First-principles data

HSE06 hybrid DFT predicts that LiBSe2 in I-42d, No. 122 (-1% [001] uniaxial strain) has a V/N of 18 Å^3/atom.

N12-SX gives MgBeZn2Se4 in I-42m, No. 121 a V/N of 22 Å^3/atom.

r2SCAN meta-GGA gives HfMoN2 in P-6m2, No. 187 (-2.25% equibiaxial strain in (10-10)) a V/N of 11 Å^3/atom.

PET-OMat-S (machine-learned potential) predicts that Ti6O in P-31m has a V/N of 15 Å^3/atom. When it is measured, the volume is 15.43 Å³/atom (diffraction).

MS1 gives Na2TlPO4 in I-42m, No. 121 a V/N of 15 Å^3/atom.

HSE06 hybrid DFT predicts that CdZn3O4 in P-4m2, No. 115 (-2.25% equibiaxial strain in (001)) has a V/N of 13 Å^3/atom.

PET-OMAD-S (machine-learned potential) predicts that indium monotelluride-II (+2.4% [111] uniaxial strain) has a V/N of 29 Å^3/atom. Measurements on unstrained InTe (Fm-3m) find a volume of 29.22 Å³/atom (diffraction).

DFT-LDA predicts that TiV3Te8 in R-3m (spins parallel) (remark: doubtful) has a V/N of 24 Å^3/atom.

MACE-MPA-0 (machine-learned potential) gives CuCoNiSn2 in P3m1, No. 156 a V/N of 16 Å^3/atom.

vdW-DF3-opt1 gives Au8Ge in I4/mmm, No. 139 a V/N of 17 Å^3/atom.

GGA-PBEsol predicts that Ag2CdTiSSe3 in Amm2, No. 38 has a V/N of 25 Å^3/atom.

MACE-MPA-0 (machine-learned potential) gives Hf3WSi2C6 in P3m1, No. 156 a V/N of 14 Å^3/atom.

rVV10 gives C4H5N3O2 in P1, No. 1 (+3% [100] uniaxial strain) a V/N of 9 Å^3/atom. Experimentally, unstrained C4H5N3O2 (P1) has a volume of 9.69 Å³/atom (105 K, diffraction).

MEAM (force field) gives Pd (palladium) (+1.5% equibiaxial strain in (111)) a V/N of 15 Å^3/atom. Experimentally, unstrained Pd (Fm-3m) has a volume of 14.75 Å³/atom (diffraction).

GGA-PBEsol gives Cd2Ge3 in C2/m, No. 12 a V/N of 20 Å^3/atom.

EAM (force field) predicts that W2Co3Ag3 in Amm2, No. 38 has a V/N of 15 Å^3/atom.

GGA-PBEsol gives W8Pt in I4/mmm (at 16 GPa) a V/N of 15 Å^3/atom.

SevenNet-l3i5 (machine-learned potential) gives Au6Mn5 in Immm, No. 71 (pressure: 4 GPa) (remark: doubtful: it relaxed to a cell whose proportions differ from the given one's by over 8%) a V/N of 17 Å^3/atom.

MACE-MPA-0 (machine-learned potential) gives Fe4Pt3Mn in Pmmm a V/N of 14 Å^3/atom.

AM05 predicts that Hg2SiTe4 in I-42m, No. 121 has a V/N of 34 Å^3/atom.

rVV10 gives Ti2NbMoSe8 in Cm, No. 8 a V/N of 22 Å^3/atom.

r2SCAN meta-GGA predicts that Rh5Ge in C2/m, No. 12 (+3% equibiaxial strain in (001)) has a V/N of 14 Å^3/atom.

PET-OMat-S (machine-learned potential) predicts that TaRhAuZn in I-4m2 has a V/N of 16 Å^3/atom.

GGA-PBEsol gives Ga2Al2N3P in Cm, No. 8 a V/N of 13 Å^3/atom.